Computed values

Si2N2O [Cmc2_1], under biaxial strain of +3% in the (100) plane by CHGNet 0.3.0 (machine-learned potential) -> cell volume per atom 12.7 Å³ per atom [measured: unstrained Si2N2O (Cmc21): volume = 11.81 Å³/atom (diffraction)]